DFT results

Calculations on Cs3GaP2 [No. 15] with PET-OMat-S (machine-learned potential) yield an average volume per atom of 47.2 Å³/atom. Experimentally, Cs3GaP2 (P21/c) has a volume of 37.64 Å³/atom (diffraction).
Calculations on AlPb2NbO6 [No. 25] with DFT (r2SCAN) yield an average volume per atom of 12.3 Å³/atom.
With PET-OMat-S (machine-learned potential), we obtain for CaHfNi2C2 [P-4m2] an average volume per atom of 14.5 Å³/atom.
Calculations on Sc5In2GaN8 [No. 8] (+0.75% uniaxial strain along [100]) with PET-OMAD-S+D3(BJ) (machine-learned potential) yield an average volume per atom of 11.1 Å³/atom.
Calculations on Sr3ReCrO7 [No. 107] with PBE+U yield an average volume per atom of 13.5 Å³/atom.
With DFT-PBE, we obtain for Li2V3NbO8 [R-3m] an average volume per atom of 10.7 Å³/atom.
Calculations on K2NiF4-type Sr2RuO4 (+2% biaxial strain in the (100) plane) with PET-OMat-S (machine-learned potential) yield an average volume per atom of 14.3 Å³/atom. As measured, unstrained Sr2RuO4 (I4/mmm) has a volume of 13.75 Å³/atom (diffraction).
With PET-OMat-S (machine-learned potential), we obtain for MnRhNiSn [F-43m] an average volume per atom of 14.8 Å³/atom.
With Stillinger-Weber (force field), we obtain for wurtzite ZnSe [P63mc] (+1.5% biaxial strain in the (0001) plane) an average volume per atom of 23.2 Å³/atom. Experiment gives unstrained ZnSe (P63mc) a volume of 22.39 Å³/atom (diffraction).
With PBE+D3(BJ), we obtain for SiGeN2F2 [No. 65] an average volume per atom of 10.2 Å³/atom.
With PET-OMAD-S (machine-learned potential), we obtain for AuCu3Sn4 [No. 10] (at 4.5 GPa) an average volume per atom of 18.4 Å³/atom.
With DFT (r2SCAN), we obtain for ZrTiO4 [C2/m] (+1.5% biaxial strain in the (010) plane) an average volume per atom of 13.6 Å³/atom.